Calculated properties

| compound | space group | system | functional | mean atomic volume [Å^3/atom] | expt. |
|---|---|---|---|---|---|
| K2AcSbSe4 | P2/m | - | PET-OMat-S (machine-learned potential) | 32.8 | - |
| Li2PbSnCl6 | R3 | - | LDA | 22.2 | - |
| B2 cobalt monosilicide | - | -2.25% isotropic strain within the (001) plane | PBEsol | 10.4 | - |
| HfPtS4 | P-3m1 | -1% biaxial strain in the (0001) plane | HSE06+D3 | 20.4 | - |
| Hg3ZnSTe3 | R3m | - | r2SCAN0 | 30.5 | - |
| CuAg | I41/amd | - | LDA | 13.6 | - |
| FrCsAgTlCl6 | F-43m | - | PET-MAD-S 1.6 (machine-learned potential) | 29.6 | - |
| HfZr2 | P-6m2 | - | HSE06 | 22.9 | - |
| BaTi2P2 | I4/mmm | - | AM05 | 21.3 | - |
| SnHgSe2 | P63mc | - | rVV10 | 32.3 | - |
| CuAlSe2 | P42/m | - | PBEsol | 24.7 | CuAlSe2 (I-42d): volume 21.54 Å³/atom (diffraction) |
| CdSiN2 | I-42d | +1.2% isotropic strain within the (001) plane | SOGGA | 11.8 | - |
| PtSeTe | P21/m | - | r2SCAN+rVV10 | 22.9 | - |
| Si2Se3S | P21 | - | rVV10 | 26.0 | - |
| MgZn3S4 | P-43m | -3% biaxial strain in the (001) plane | SCAN | 19.6 | - |
| Sr4Au4InAg3 | P1 | - | PBEsol | 24.5 | - |
| CaScB4 | P6/mmm | - | PET-OMat-S (machine-learned potential) | 11.1 | - |
| Co2STe | P-4m2 | - | r2SCAN | 17.5 | - |
| ZrSi2 | Cmcm | - | LDA | 16.0 | volume 16.71 Å³/atom (diffraction) |
| Hf2NbCN2 | I4mm | - | vdW-DF-cx | 11.5 | - |
| Ca2LaS3 | P-3m1 | - | PBEsol | 23.0 | - |
| Sr4CaCdO6 | C2/m | - | r2SCAN | 15.8 | - |
| Y2ScInN4 | Pmm2 | -3.6% axial strain in the [001] direction | MACE-MPA-0+D3(BJ) (machine-learned potential) | 12.9 | - |
| K2LaYTe4 | P2/m | - | LDA | 34.3 | - |